According to DFT (PBEsol), InAl2N3 (P-3m1) (-0.8% uniaxial strain along [11-20]) has a computed smallest direct gap of 2.916 eV.
According to DFT-LDA, FeS (P4/nmm) (uniaxial [100] strain of -1%) has a computed band gap of 0.00 eV. As measured, unstrained FeS (phase not stated) has a band gap of 0.1 eV.
At the r2SCAN meta-GGA level, Ta2VGe6 (C222) shows an electron-phonon coupling constant λ of 0.715 and an electrons' mean free path at 300 K of 3.720 nm.
At the DFT (PBEsol) level, In3NPSb (P3m1) shows a density of states within about 0.2 eV of the Fermi level of 0.206 states/eV per atom, a shear modulus (Hill average) of 20.03 GPa, a Young's modulus (Hill average) of 54.23 GPa, an elastic constant C11 of 86.79 GPa, an elastic constant C12 of 45.97 GPa and an elastic constant C13 of 43.94 GPa.
At the DFT-LDA level, Cu3Au-type Pt3Cd ((001)-plane biaxial strain: +1.6%) shows a volume of 15.7 Å³/atom.
According to DFT (PBEsol), Nb4GaGeC2 (P-6m2) has an elastic constant C33 of 275.1 GPa, an elastic constant C44 of 158.8 GPa, a Poisson's ratio (Hill average) of 0.275, a longitudinal speed of sound in a polycrystal of 6.528 km/s, a transverse speed of sound in a polycrystal of 3.636 km/s and an elastic Debye temperature of 498.7 K.
According to MS2, PbTe (P6_3/mmc) (uniaxially strained by +1.6% along [11-20], zero transverse strain) (remark: doubtful: the gap is so narrow that the bands may be crossed or inverted) has a computed band gap of 0.02 eV. Experimentally, unstrained PbTe (Fm-3m) has a band gap of 0.32 eV (298 K).
According to vdW-DF3-opt2, HfAuLi2 (F-43m) (with the lattice vectors of HfAuZn2) has a density of states within about 0.2 eV of the Fermi level of 1.224 states/eV per atom and a mean Fermi velocity of 1.444 10⁵ m/s.
According to HSE06 hybrid DFT, HfNb (P2_1/m) (remark: without LO-TO splitting) has a highest zone-center phonon frequency of 202 cm-1.
According to AM05, Li2AlBSe4 (I-4) has a formation energy of -0.82 eV/atom.
According to r²SCAN+SOC, V2MoFe (Fm-3m) (with the lattice vectors of V2CrFe) has a net magnetic moment of 0.00 μB/atom.
According to r2SCAN meta-GGA, TaRh2 (Cmmm) (-1.6% biaxial strain in the (001) plane) has a lowest optical phonon at the zone centre (negative if imaginary) of 87.82 cm⁻¹.
At the HSE03 level, Sr2CaZr3N6 (C2/m) shows a hole mass (harmonic mean over directions) of 0.410 m_e, a shear modulus (Hill average) of 121.1 GPa, a Young's modulus (Hill average) of 292.8 GPa, a highest zone-centre vibration of the computed cell of 613.4 cm⁻¹, an energy of mixing from CaZrN2 and SrZrN2 in the R-3m structure of 12.67 meV/atom and a Poisson's ratio (Hill average) of 0.209.
According to r2SCAN meta-GGA, SrAgO2 (C2/m) (uniaxially strained by +2.4% along [001], zero transverse strain) has an energy relative to the unstrained cell of 3.348 meV/atom and a uniaxial stress, positive in tension of 2.847 GPa.
According to DFT-LDA, SiP (R-3m) has a lowest optical phonon at the zone centre (negative if imaginary) of 104.2 cm⁻¹.
According to DFT-LDA, ScLaRu2Sn2 (P4mm) has a volume of 22.1 Å³/atom.
At the PET-MAD-S 1.6 (machine-learned potential) level, Sc3Y2GaN6 (P3m1) shows a shear modulus (Hill average) of 60.23 GPa, a Young's modulus (Hill average) of 158.0 GPa, an elastic constant C11 of 184.5 GPa, an elastic constant C12 of 136.8 GPa, an elastic constant C13 of 80.74 GPa and an elastic constant C33 of 297.7 GPa.
According to DFT (PBEsol), MoAu2Cu (P4mm) (remark: without LO-TO splitting) has a highest zone-center phonon frequency of 232 cm-1.
According to r2SCAN meta-GGA, Y3Ag3ZrTe8 (R-3m) has a mean electron effective mass of 0.52 m_e.
At the r2SCAN meta-GGA level, CaHf2Pt3 (P4/mmm) shows a computed band gap of 0.00 eV.
At the PET-OMAD-S (machine-learned potential) level, Sr2CuO3 (Immm) (+2% biaxial strain in the (010) plane) shows a volume of 14.6 Å³/atom. In experiments on unstrained Sr2CuO3 (Immm), the volume is 14.54 Å³/atom (diffraction).
At the HSE06 hybrid DFT level, NaAlPb2O6 (R3) shows a bulk modulus of 128 GPa.
According to HSE06 hybrid DFT, Fe4Sn3 (I4/mmm) has a net magnetic moment of 1.67 μB/atom.
At the HSE06 hybrid DFT level, K4SiCN4 (C2/m) shows a bulk modulus of 27 GPa.
According to r2SCAN meta-GGA, Ti2AgPtGa2 (P-6m2) has a volume of 15.7 Å³/atom.
According to MACE-MPA-0 (machine-learned potential), Sc2PC (R-3m) has a volume of 15.5 Å³/atom.
According to HSE06 hybrid DFT, NaH3N3C3O3Cl (R3m) ((0001) biaxial strain, ε∥ = -2.25%, ε⊥ = 0) has a computed band gap of 6.60 eV.
According to DFT (PBEsol), YLaInSn (F-43m) has a lowest optical phonon at the zone centre (negative if imaginary) of 104.6 cm⁻¹.
According to DFT (PBEsol), Cd2PdCuP2 (P-6m2) has a lowest optical phonon at the zone centre (negative if imaginary) of -81.76 cm⁻¹.
According to r²SCAN+D3(BJ), WVS3Se (P3m1) has a volume of 18.3 Å³/atom.
According to HSE06 hybrid DFT, TbOs2Si2 (I4/mmm) has a density of states within about 0.4 eV of the Fermi level of 0.398 states/eV per atom and a largest spin moment on one atom of 6.058 μB. Measurements on it find an ordered moment of 8.85 μB (for Tb).
At the r2SCAN meta-GGA level, La5TiAl2C2 (I4/mmm) shows a volume of 25.7 Å³/atom.